When a neutral Ni vacancy defect (Vac_Ni) in Co3NiAl4 (P4/mmm) (32-atom supercell) is calculated with DFT-PBEsol, the mean density of states in a window of roughly ±0.4 eV centred on E_F is 0.483 states/eV per atom, the net spin magnetisation per cell is 0.000 μB and the largest atomic spin magnetic moment is 0.000 μB.

When Ge4S2SeTe(010) surface (P21/m) (3.9 Å thick layer) is calculated with DFT-r2SCAN, the VBM depth below vacuum is 4.97 eV.

We ran DFT-HSE06 on a neutral Cs vacancy defect (Vac_Cs) (site 1 of 2) in Cs2GeSe4 (P-1) (28-atom supercell) (remark: doubtful: the k-mesh, or the interpolation on it, may be too coarse) and found that its calculated widest DOS gap near the Fermi level E_F is 2.514 eV.

We ran r2SCAN+SOC on Mo2AlC(11-20) surface (R3m) (4.5 Å thick layer) and found that its E_vac − E_F is 3.93 eV.

We ran TPSSh on HfS2 (hafnium(IV) sulfide) (R-3m) and found that its calculated electronic band gap is 1.69 eV. In the lab, HfS2 (P-3m1) shows a band gap of 2.02 eV (300 K, transmittance and thermoreflectance).

We ran r2SCAN+D3(BJ) on In2SeS (P2/m) (remark: doubtful: a label or description may not fit the structure that was computed) and found that its lattice parameter a is 4.586 Å, its b is 4.035 Å and its cell length c is 10.87 Å.

When Hf15Te10Br2 (Cm) (dopants on mutually distant sites) is calculated with PET-OMat-S (machine-learned potential), the E_int of the pair (< 0 for attraction) is -0.045 eV.

We ran r2SCAN+D3(BJ)-ATM on the (100) surface of Cd2ZnSeTe2 (Cmc21) (6.6 Å film) and found that its calculated direct band gap is 2.122 eV.

We ran EV93 on the (010) surface of AgGaO2 (Pna21) (10.6 Å film) and found that its VBM depth below vacuum is 5.33 eV.

When Li2YLuS4 (I-4m2) is calculated with DFT-r2SCAN, the conduction-band effective mass is 0.38 m_e.

We ran SevenNet-l3i5 (machine-learned potential) on CoNi4Si10 (I4/m) and found that its elastic constant C44 is 32.89 GPa, its polycrystalline Poisson's ratio ν (Hill average) is 0.431, its polycrystalline longitudinal elastic wave velocity v_l is 6.390 km s⁻¹, its transverse wave speed c_T in a polycrystalline solid is 2.228 km s⁻¹ and its Θ_D (elastic) is 319.1 K.

We ran rev-vdW-DF2 on Ge replacing Al (Ge_Al) (site 2 of 8) in Zr3NbAl12 (P4mm) (1/24 substitution) and found that its mean density of states in a window of roughly ±0.4 eV centred on E_F is 0.321 states/eV per atom.

When Fe2Co3Pt4(001) surface (C2/m) (15.0 Å thick layer) is calculated with DFT-PBEsol, the magnetization M is 1.43 μB per atom.

We ran DFT-PBEsol on TiNiAl6(010) surface (C2/m) (7.8 Å thick layer) and found that its mean density of states in a window of roughly ±0.2 eV centred on E_F is 0.666 states/eV per atom.

When MgSc3Ni2 (P4/mmm) is calculated with SevenNet-l3i5 (machine-learned potential), the bulk modulus K is 68 GPa.

We ran r2SCAN-L on TiPd4(110) surface (I4/m) (8.7 Å thick layer) and found that its E_vac − E_F is 4.36 eV.

We ran r2SCAN+SOC on a neutral N interstitial defect (N_i) in Sr2MgZn4Si3 (P-4m2) (30-atom supercell) and found that its mean density of states in a window of roughly ±0.4 eV centred on E_F is 0.242 states/eV per atom.

When a neutral Br vacancy defect (Vac_Br) (3-fold site) in Cs3Li2Br5 (Imm2) (30-atom supercell) is calculated with vdW-DF2, the calculated widest DOS gap near the Fermi level E_F is 3.073 eV and the calculated gap between the highest occupied and lowest unoccupied levels is 0.174 eV.

When CdZn2O3(100) surface (I-4m2) (8.3 Å thick layer) is calculated with DFT-HSE06, the calculated electronic band gap is 2.06 eV.

When Pt substituting for Ga in FeCo2Ga (Fm-3m) (1 in 8) is calculated with DFT-r2SCAN, the lattice parameter a is 5.704 Å, the average bond length at the dopant site (8 nearest neighbors) is 2.495 Å and the atomic volume change ΔΩ/Ω_0 is 1.734 %.

We ran DFT-HSE06 on NaICl2(10-10) surface (P63/mmc) (7.6 Å thick layer) and found that its nearest-neighbor distance averaged over all atoms is 2.608 Å, its vertical distance between the film's topmost and bottommost nuclei is 6.370 Å and its smallest interatomic separation is 2.557 Å.

When a neutral Pt-on-Hf antisite (site 2 of 2) in Hf2Pt3Ni3 (P63/mmc) (48-atom cell, from the pure elements) is calculated with DFT-PBEsol, the defect formation energy is 3.94 eV.

When Ir replacing Rh (Ir_Rh) in Sr3ScRhO6 (R-3c) (1/4 substitution) is calculated with DFT-r2SCAN, the calculated widest DOS gap near the Fermi level E_F is 2.585 eV and the calculated gap between the highest occupied and lowest unoccupied levels is 2.585 eV.

We ran DFT-r2SCAN on In3Al2P4As (C2) and found that its heat of formation is -0.51 eV atom⁻¹.